[r2SCAN+rVV10] Cs₂CuMnCl₆ (I4/mmm), (1 0 0) facet, 3.6 Å thick film: ionization energy = 6.00 eV
[DFT-LDA] Cd₂OSe (Cmc2₁), (1 1 0) facet, 7.2 Å thick film (remark: doubtful: the cells may differ in a second way, such as a distortion that only some of them made, so their differences needn't come from the stated change): ionization energy = 5.92 eV
[HSE06 hybrid DFT] Ba4SbS2 (Cmcm), (110) surface, 8.9 Å film (remark: doubtful: this k-mesh is coarse for a metal): ionization energy = 1.96 eV
[DFT-LDA] Cd₃HgSe₄ (Pmn2₁), (1 1 0) facet, 11.3 Å thick film: ionization energy = 5.81 eV
[r2SCAN meta-GGA] PtPd₃Se₈ (C2/m), freestanding sheet, 1 monolayer: ionization energy = 5.74 eV
[DFT-LDA] Sc2BiSbTe6, sheet (remark: doubtful): ionization energy = 5.99 eV
[GGA-PBEsol] LiTlHgTe₂ (C2/m), (1 1 0) facet, 8.6 Å thick film: ionization energy = 4.97 eV
[r2SCAN meta-GGA] dicopper tin trisulfide (Imm2), (0 1 0) facet, 11.4 Å thick film: ionization energy = 4.84 eV; vs expt.: Cu2SnS3 (Cc): ionisation energy = 5.18 eV (powder, photoemission yield spectroscopy)
[HSE06 hybrid DFT] HgZnSe2 (Cm), (010) surface, 10.3 Å film: ionization energy = 6.01 eV
[r2SCAN meta-GGA] Hg₂ZnTe₃ (I4̄m2), (1 0 0) facet, 4.5 Å thick film: ionization energy = 5.23 eV
[DFT-LDA] bismuth telluride (R3m), freestanding sheet, 3L (remark: doubtful): ionization energy = 5.12 eV; vs expt.: Bi2Te3 (R-3m): ionisation energy = 5.3 eV (photoemission threshold)
[r2SCAN meta-GGA] HgTl₂SnI₄ (C2/m), (0 1 0) facet, 7.0 Å thick film: ionization energy = 5.45 eV
[GGA-PBEsol] KNaGe2As2, (11-20) film, about 8 Å thick, with Li for the outermost Na (remark: doubtful: the cells may differ in a second way, such as a distortion that only some of them made, so their differences needn't come from the stated change): ionization energy = 3.06 eV
[HSE06 hybrid DFT] RaSnF₆ (R3̄), (112̄0) facet, 7.6 Å thick film: ionization energy = 10.92 eV
[r2SCAN+D4+SOC] K₂AgAuTe₂ (P6̄m2), (112̄0) facet, 9.4 Å thick film: ionization energy = 4.64 eV
[r2SCAN+rVV10] Pb₃Sn₂SeTe₄ (Imm2), (1 0 0) facet, 8.9 Å thick film: ionization energy = 4.55 eV
[rSCAN] YAgSe₂ (P4̄2₁m), (0 0 1) facet, 12.8 Å thick film: ionization energy = 5.53 eV
[TASK] Ca₂CrN₃ (P1̄), (1 0 0) facet, 14.1 Å thick film: ionization energy = 1.91 eV
[HISS] SrTiF6 (R-3m), (11-20) surface, 14.3 Å film: ionization energy = 11.87 eV
[HSE06 hybrid DFT] Cs₃BP₂ (C2/c), (1 1 0) facet, 6.6 Å thick film: ionization energy = 2.59 eV
[rMS-RPBEl] lead iron tantalate (I4/m), (1 0 0) facet, 11.2 Å thick film (remark: not the ground state): ionization energy = 5.02 eV
[r2SCAN meta-GGA] avogadrite (potassium tetrafluoroborate) (Pnma), (0 0 1) facet, 10.5 Å thick film: ionization energy = 9.31 eV
[vdW-DF-cx] PbClI (P3m1), freestanding sheet, 3L (remark: doubtful): ionization energy = 5.87 eV
[r2SCAN meta-GGA] PtGeS (Pca2₁), (1 0 0) facet, 11.7 Å thick film: ionization energy = 5.09 eV